ErCoO3 (Pnma): theory against experiment

Volume: experiment: 10.20 Å³/atom (diffraction) | calculated: DFT (r2SCAN) 10 Å³/atom; r2SCAN+rVV10 9.94 Å³/atom; PBE+U 10.29 Å³/atom; r2SCAN+U 10.03 Å³/atom